Calculated properties

Re1 Ti1 (space group Pm3̄m, cubic)
functional: DFT-r2SCAN
atomic volume: 15.0 Å^3/atom
expt.: volume = 14.95 Å³/atom (diffraction)

Li2PdAl (space group F-43m)
functional: DFT-PBEsol
computed band-gap energy: 0.00 eV

Au8 Sn1 (space group I4/mmm, tetragonal)
functional: SOGGA
atomic volume: 17.3 Å^3/atom

Li3PSe4 (space group Pmn21)
functional: DFT-PBEsol
atomic volume: 22.6 Å^3/atom